We ran DFT-r2SCAN on K3Pr2YS6 (space group C2/m) and found that its hole mass (harmonic mean over directions) is 1.090 m_e and its largest spin moment on one atom is 1.877 μB.
When anti-CdI2-type Ta2C (sheared by +2.4% between the [11-20] and [1-100] axes) is calculated with DFT-PBEsol (remark: without LO-TO splitting), the top optical phonon is 685 cm⁻¹.
When ordered Mg0.5Zn0.5S (space group P3m1) (+3% uniaxial deformation along [1-100], cell otherwise fixed) is calculated with DFT-HSE06, the computed smallest direct gap is 3.468 eV.
We ran DFT-r2SCAN on La4Se3SCl4 (space group Pm) and found that its shortest distance from Cl to its first shell of neighbours is 2.898 Å and its longest distance from Cl to its first shell of neighbours is 3.763 Å.
We ran SCAN on FeAlGe (space group P4/nmm) and found that its density of states within about 0.4 eV of the Fermi level is 0.571 states/eV per atom.
We ran DFT-HSE06 on K2SICl3Br2 (space group Fmm2) and found that its computed band gap is 2.1 eV.
When Zr3C2P (space group P63/mmc) is calculated with DFT-HSE06, the lowest optical phonon at the zone centre (negative if imaginary) is 87.39 cm⁻¹.
When ordered BeCd0.5Zn0.5Te2 (space group I-4) is calculated with PET-OMAD-S (machine-learned potential), the bulk modulus is 51 GPa.
When AgHg2GaSe4 (space group I-42m) is calculated with DFT-r2SCAN, the density is 6.837 g/cm³, the mean distance to the nearest neighbour is 2.517 Å, the lattice constant a is 6.093 Å, the lattice constant c is 11.71 Å and the mean distance from the Ga site to its 4 nearest neighbours is 2.425 Å.
We ran sX-LDA on SrPb2Bi (space group P4/mmm) (+1.6% equibiaxial strain in (110)) and found that its mean Fermi velocity is 6.580 10⁵ m/s.
When TiAu2 (space group P4/nmm) is calculated with DFT-r2SCAN, the resistivity from phonons at 300 K (in the basal plane) is 13.20 μΩ cm, the resistivity from phonons at 300 K (along c) is 39.24 μΩ cm, the electron-phonon coupling constant λ is 0.261 and the electrons' mean free path at 300 K is 9.754 nm.
We ran r²SCAN+SOC on KInS (space group P21/m) and found that its volume is 30 Å³ per atom.
When MoPt2-type VNi2 (+3% [001] uniaxial strain) is calculated with DFT-HSE06 (remark: without LO-TO splitting), the top optical phonon is 279 cm⁻¹.
When MgCdSSe (space group Pmm2) (at 1.5 GPa) is calculated with DFT-r2SCAN, the lowest optical phonon at the zone centre (negative if imaginary) is 63.79 cm⁻¹, the mean lattice thermal conductivity at 300 K is 8.986 W/(m K) and the mean lattice thermal conductivity at 300 K with a single isotope of each element is 9.315 W/(m K).
When MgWRh2 (space group Cmmm) is calculated with DFT-r2SCAN, the lattice constant a is 4.058 Å, the lattice constant b is 4.060 Å, the lattice constant c is 7.166 Å, the density is 11.65 g/cm³, the mean distance to the nearest neighbour is 2.695 Å and the mean distance from W to its 12 nearest neighbours is 2.746 Å.
We ran DFT-r2SCAN on Mg2CdSe3 (space group Cmc21) and found that its density is 4.062 g/cm³, its mean distance to the nearest neighbour is 2.586 Å, its lattice constant a is 12.77 Å, its lattice constant b is 7.372 Å, its lattice constant c is 6.913 Å and its mean distance from Se to its 4 nearest neighbours is 2.602 Å.
When ordered KLiSe0.5Te0.5 (space group P4mm) is calculated with DFT-r2SCAN, the lattice constant a is 4.659 Å, the lattice constant c is 7.508 Å, the density is 3.043 g/cm³ and the mean distance to the nearest neighbour is 2.943 Å.
We ran HISS on InScCu4 (space group F-43m) and found that its lowest optical phonon at the zone centre (negative if imaginary) is 104.3 cm⁻¹.
We ran DFT-r2SCAN on YScIrZn (space group F-43m) and found that its density of states within about 0.2 eV of the Fermi level is 0.525 states/eV per atom, its mean Fermi velocity is 5.789 10⁵ m/s, its Drude plasma energy (mean over directions) is 5.040 eV and its resistivity times mean free path, ρλ (mean over directions) is 11.55 10⁻¹⁶ Ω m².
We ran PET-OMat-S (machine-learned potential) on ScSbFe2O6 (space group R3) (remark: not the ground state; without LO-TO splitting) and found that its top optical phonon is 662 cm⁻¹.
We ran PBEsol+SOC on CrAl3 (space group I4/mmm) and found that its computed band gap is 0.0 eV.
When FeMn4 (space group I4/m) (lattice parameters set to FeNi4 values) is calculated with DFT-PBEsol, the lowest optical phonon at the zone centre (negative if imaginary) is 163.7 cm⁻¹.
When CdHg5S4Se2 (space group P1) is calculated with r²SCAN+D3(BJ), the hole mass (harmonic mean over directions) is 0.806 m_e, the shear modulus (Hill average) is 15.17 GPa, the Young's modulus (Hill average) is 38.62 GPa, the highest zone-centre vibration of the computed cell is 351.2 cm⁻¹, the Poisson's ratio (Hill average) is 0.273 and the longitudinal speed of sound in a polycrystal is 2.474 km/s.
Experimentally, Cd0.5Zn0.5S0.5Se0.5 (wurtzite, P63mc) has a band gap of 2.43 eV (film, 300 K, optical transmission). We ran DFT-HSE06 on CdZnSSe (space group R3m) (-4.5% uniaxial strain along [0001]) and found that its computed smallest direct gap is 1.825 eV.
When NaAu3HfTe4 (space group P-43m) is calculated with DFT-r2SCAN, the density is 7.730 g/cm³, the mean distance to the nearest neighbour is 2.775 Å, the lattice constant a is 6.541 Å and the mean distance from the Hf site to its 4 nearest neighbours is 2.729 Å.
When CdMg2S2Se (space group Cmc21) is calculated with DFT-PBEsol, the bulk modulus is 55 GPa.
We ran DFT-PBEsol on Pb3BeN2O (space group P4/mmm) (remark: without LO-TO splitting) and found that its top optical phonon is 1157 cm⁻¹.
When CaInAuAl (space group Cmc21) is calculated with DFT-PBEsol, the elastic Debye temperature is 286.8 K.
We ran optPBE-vdW on W2Mo4RuCu (space group Pmmm) and found that its density of states within about 0.2 eV of the Fermi level is 1.146 states/eV per atom.
We ran DFT-PBEsol on TlGeSbCl6 (space group P312) and found that its volume is 31 Å³ per atom.
We ran DFT-r2SCAN on ZrRhNiIn (space group F-43m) and found that its energy of formation is -0.6 eV per atom.
We ran DFT-r2SCAN on ZnZr (space group P-3m1) and found that its density of states within about 0.2 eV of the Fermi level is 0.755 states/eV per atom, its mean Fermi velocity is 3.426 10⁵ m/s, its Drude plasma energy (mean over directions) is 4.068 eV, its Drude plasma energy (in the basal plane) is 4.466 eV, its Drude plasma energy (along c) is 3.124 eV and its resistivity times mean free path, ρλ (mean over directions) is 12.95 10⁻¹⁶ Ω m².